Calculated properties

r2SCAN predicts that monoclinic BeBa2Li2Si5O14 [P2, No. 3] has an average volume per atom of 12.2 Å3/atom. r2SCAN gives LuZnSi [P-6m2] an average volume per atom of 18.4 Å3/atom. r2SCAN predicts that trigonal In4Rb2O7 [P-31m, No. 162] has an average volume per atom of 15.7 Å3/atom. r2SCAN+rVV10 gives IOF [P212121] an average volume per atom of 17.9 Å3/atom. HSE06 predicts that tetragonal Lu2O7Se2 [P42/ncm, No. 138] has an average volume per atom of 12.7 Å3/atom. Experiment gives IrY (Pm-3m) a volume of 19.65 Å³/atom (diffraction). PBE gives B2 IrY an average volume per atom of 20.2 Å3/atom. r2SCAN predicts that cubic WZnPb2O6 [Fm-3m, No. 225] has an average volume per atom of 12.8 Å3/atom. r2SCAN+rVV10 gives monoclinic FeCs3Se3 [C2/m, No. 12] an average volume per atom of 37.0 Å3/atom. r2SCAN+U predicts that triclinic PtNi3Na3O8 [P-1, No. 2] has an average volume per atom of 10.8 Å3/atom. r2SCAN predicts that hexagonal Cr2VH5 [P63/mmc, No. 194] has an average volume per atom of 6.6 Å3/atom. r2SCAN gives trigonal GdLa3O6 [P-3m1, No. 164] an average volume per atom of 15.9 Å3/atom. r2SCAN gives rhombohedral Ac2AgKSe4 [R-3m, No. 166] an average volume per atom of 31.1 Å3/atom. When NO2 (P21/c) is measured, the volume is 13.54 Å³/atom (228 K, diffraction). r2SCAN+rVV10 predicts that trigonal NO2 [P-3m1, No. 164] has an average volume per atom of 12.7 Å3/atom. r2SCAN+D4 gives orthorhombic SbHCl2 [Pnma, No. 62] an average volume per atom of 24.9 Å3/atom. As measured, CuLa2O4 (Cmce) has a volume of 13.58 Å³/atom (diffraction). r2SCAN predicts that HTT CuLa2O4 has an average volume per atom of 13.5 Å3/atom. r2SCAN gives Mn7Rh3 [I41md] an average volume per atom of 14.0 Å3/atom. In experiments on HBO2 (P21/c), the volume is 8.88 Å³/atom (diffraction). r2SCAN predicts that orthorhombic HBO2 [P212121, No. 19] has an average volume per atom of 7.0 Å3/atom. r2SCAN+U gives CsMnCl4 [R-3] an average volume per atom of 30.4 Å3/atom. r2SCAN predicts that Ba2CuPdO4 [Pmmm] has an average volume per atom of 15.5 Å3/atom. PBE predicts that tetragonal AlTi2Sc [I4/mmm, No. 139] has an average volume per atom of 18.2 Å3/atom. r2SCAN predicts that KEuAu5Si3 [P4mm] has an average volume per atom of 20.5 Å3/atom. In experiments on La2PdO4 (I4/mmm), the volume is 14.82 Å³/atom (diffraction). r2SCAN predicts that T′-La2PdO4 [I4/mmm] has an average volume per atom of 14.8 Å3/atom. r2SCAN gives tetragonal RhNaP [P4/nmm, No. 129] (spin-unpolarized) an average volume per atom of 17.5 Å3/atom. r2SCAN+U+rVV10 gives monoclinic MoFeCl6 [P2, No. 3] an average volume per atom of 22.3 Å3/atom.